Formula  Space group  System  Theory  Remark  Result  lab value
Cr₃Ru  Pm3̄n  at the lattice parameters of Cr₃Co  r2SCAN  -  net spin moment 0.00 μB/atom  -
YbSb₂O₄I  P4/mmm  -  MACE-MPA-0 (machine-learned potential)  without LO-TO splitting  highest Γ-point phonon frequency 477 1/cm  -
InSH  Pm  under uniaxial strain of +1% in the [001] direction  HSE06+D3  -  volume per atom 22.8 Å³ per atom  -
Ag₈Ga  I4/mmm  -  r2SCAN  -  compression modulus 102 GPa  -
TaNb₅N₆  R3  -  r2SCAN  -  volume per atom 13.1 Å³ per atom  -
Cd₂Hg₃Se₂TeS₂  Pm  at a pressure of 1.5 GPa  HSE06  -  theoretical smallest valence-to-conduction band gap at the same k-point 0.295 eV  -
α-B2O3  P3121  started as P3121  PBEsol  -  volume per atom 9.1 Å³ per atom  volume = 9.05 Å³/atom (diffraction)
KMgBiI₆  P312  -  PBEsol  -  compression modulus 11 GPa  -
NaLiGeTeO6  R3  on the lattice of NaLiTiTeO6  HSE06+BSE  -  optical transition energy (median) 9.125 eV  -
Ga2SiGeO6  P31m  -  HSE06  -  lattice parameter along the a axis 4.908 Å; length of lattice vector c 5.760 Å; density 4.646 g/cm^3; average nearest-neighbor distance 1.766 Å; shortest bond length from O to its first coordination sphere 1.643 Å; maximum distance from O to its first-shell neighbors 1.944 Å  -
MgCd5Se2Te4  P3m1  -  GAM  -  harmonic mean of the directional hole effective masses 0.208 m_e; modulus of rigidity (Hill average) 12.74 GPa; Hill Young's modulus EH 33.68 GPa; elastic stiffness constant C11 49.39 GPa; elastic stiffness constant C12 24.85 GPa  -
Sn4CSi3  Amm2  +1% biaxial strain in the (001) plane  PBEsol  -  volume per atom 24.2 Å³ per atom  -
zeta-phase Ta₄C₃  -  -  r²SCAN+rVV10  -  volume per atom 12.2 Å³ per atom  -
ScInPbBr6  P312  -  PBEsol  -  volume per atom 34.8 Å³ per atom  -
Al₇N₂P₅  I4̄m2  at the lattice parameters of Ga₇N₂P₅  PBEsol  doubtful  optical extinction coefficient at a wavelength of 589 nm 0.217  -
γ-GaSe  -  under uniaxial strain of +0.5% in the [112̄0] direction  HLE17  -  effective mass of electrons 0.18 m_e  unstrained GaSe (phase not stated): electron mass = 1.6 m_e (along c, indirect-gap conduction band minimum)